GGA-PBEsol predicts that L12 Fe3Ni (remark: doubtful) has a cell volume per atom of 10.9 Å^3/atom.
GGA-PBEsol gives palladium selenide (Pd4Se) [P-421c, No. 114] a cell volume per atom of 15.4 Å^3/atom.
GGA-PBEsol predicts that Pb3SeTe2 [Immm] has a length of lattice vector a of 4.471 Å, a cell length b of 6.346 Å, a c of 13.43 Å, a density of 8.333 g/cm^3, an average nearest-neighbour interatomic distance of 3.120 Å and a minimum interatomic distance of 3.062 Å.
r2SCAN+D3(BJ) gives ilmenite-type LiNbO3 [R-3] a cell volume per atom of 10.9 Å^3/atom. In experiments on LiNbO3 (R-3), the volume is 11.26 Å³/atom (diffraction).
GGA-PBEsol predicts that the (11-20) face of indium aluminum antimonide (InAlSb2) [P3m1, No. 156] (6.7 Å film) has an electron affinity (EA) of 4.52 eV.
GGA-PBEsol gives Al-site Sn (Sn_Al) in Al-Cu compound Al2Cu [P-3m1, No. 164] (under +2% of biaxial strain in the (0001) plane ({111} on the underlying cubic axes), 1 in 18) a length of lattice vector a of 2.889 Å, a c of 6.110 Å, a ⟨d⟩ from the doped site to its 12 NNs of 2.869 Å and a change in cell volume per atom of 0.337 %.
PET-OMAD-S (machine-learned potential) gives Ti6BGaSi [P-6, No. 174] a ΔE_f of -0.58 eV per atom.
rev-vdW-DF2 predicts that LiInSe2 [Pna21] has a calculated E_g (direct) of 1.600 eV. In the lab, LiInSe2 (Pna21) shows a band gap of 2.83 eV (300 K, UV-vis-NIR transmission).
GGA-PBEsol predicts that the (11-20) surface of Zn2STe [R3m] (4.0 Å film) has a specific surface energy of 0.25 J/m².
GGA-PBEsol predicts that the (11-20) face of thallium bismuth disulfide [R-3m, No. 166] (8.2 Å film) has a specific surface energy of 0.34 J/m².
PET-OMat-S (machine-learned potential) predicts that a neutral C interstitial defect (C_i) in barium platinum silicide (BaPtSi3) [I4mm, No. 107] (25-atom cell, from the pure elements) has a formation energy of 1.28 eV.
HSEsol predicts that the (110) surface of beta-cristobalite SiO2 [I-42d] (7.1 Å film) has an electron affinity (EA) of 4.06 eV. Measurements on SiO2 (amorphous) find an electron affinity of 0.9 eV (298 K).